With r²SCAN, we obtain for wurtzite-type Al₀.₆₇Sc₀.₃₃N doped with beryllium on 4.17% of the cation sites and oxygen on 4.17% of the anion sites (zero stress, one Al₃₀Sc₁₆Be₂N₄₆O₂ special quasirandom structure (SQS)) (remark: not checked against measurements) a lattice constant a of 3.265 angstrom and a lattice constant c of 4.984 angstrom.
Calculations on H-phase Ti₂AlC with r²SCAN yield an a of 3.055 angstrom and a lattice parameter c of 13.715 angstrom. In experiments on Ti2AlC (P63/mmc), a = 3.04, c = 13.6 Å (MAX phase).
Calculations on the (21-30)-plane 180° domain wall of wz-Al₀.₃₃₃Ga₀.₆₆₇N (IDB* model, kink interval 2½ cells, step mechanism: kink motion, random configurations: 1, sites: 216) with r²SCAN+rVV10 yield a cell length a (monodomain) of 3.151 angstrom and a c_single-domain of 5.115 angstrom.
With r²SCAN, we obtain for polar orthorhombic (Pca21) ZrO2 with Y on 3.12% of the cation sites and Nb on 3.12% of the cation sites (stress-free, one quasi-random Zr30YNbO64 cell) (remark: not checked against measurements) a lattice constant a of 5.291 angstrom, a b-axis lattice parameter of 5.076 angstrom and a lattice constant c of 5.102 angstrom.
Calculations on polar orthorhombic (Pca21) ZrO2 with Gd on 12.5% of the cation sites and compensating vacancies on 3.12% of the O sites ((111) film at 0% biaxial strain, one quasi-random Zr28Gd4O62 cell) with r²SCAN (remark: not checked against measurements; a more distorted form of the stress-free polar phase is lower) yield a lattice constant a of 5.305 angstrom, a b-axis lattice parameter of 5.127 angstrom and a lattice constant c of 5.187 angstrom.
With r²SCAN+rVV10, we obtain for wurtzite Al0.67Sc0.33N with Be on 12.5% of the cation sites and compensating vacancies on 4.17% of the N sites (stress-free, one quasi-random Al26Sc16Be6N46 cell) (remark: not checked against measurements) a lattice constant a of 3.272 angstrom and a lattice constant c of 4.854 angstrom.
With GGA-PBEsol, we obtain for layered hexagonal AlN, held flat (-1% biaxial strain relative to the wurtzite phase's (0001) plane) (remark: not checked against measurements) a lattice constant a of 3.082 angstrom and a lattice constant c of 4.448 angstrom.
With DFT-LDA, we obtain for Pca2₁ Hf₀.₅Zr₀.₅O₂ ((011) film, in-plane biaxial strain +3%, a single quasi-random Hf₁₆Zr₁₆O₆₄ configuration) (remark: not checked against measurements) a lattice constant a of 5.354 angstrom, a b-axis lattice parameter of 5.004 angstrom and a lattice constant c of 5.041 angstrom.
Calculations on tetragonal PdBi₂ with r²SCAN (remark: without dispersion, so weakly bound layers or chains may lie too far apart; the lattice has imaginary phonons at 295 K in one or more functionals) yield an a of 3.383 angstrom and a lattice parameter c of 13.242 angstrom. When PdBi2 (I4/mmm) is measured, a = 3.37, c = 12.96 Å (powder X-ray diffraction).
With r²SCAN, we obtain for lutetium-doped AlN, rocksalt phase, doping level 25% of cation sites (zero stress, one Al₃₆Lu₁₂N₄₈ special quasirandom structure (SQS)) (remark: not checked against measurements) a lattice constant a of 4.267 angstrom.
Calculations on the anatase phase of TiO₂ ((101) thin film, 0% in-plane biaxial strain, I41/amd, in the ideal anatase cell setting) with DFT-LDA (remark: not checked against measurements) yield an a of 3.742 angstrom, a unit cell parameter b of 3.742 angstrom, a lattice parameter c of 9.461 angstrom and a Vf.u. of 33.13 Å^3.
With r²SCAN, we obtain for wurtzite AlN with Ca on 33.3% of the cation sites and Ta on 16.7% of the cation sites (stress-free, one quasi-random Al24Ca16Ta8N48 cell) (remark: not checked against measurements) a lattice constant a of 3.427 angstrom and a lattice constant c of 5.132 angstrom.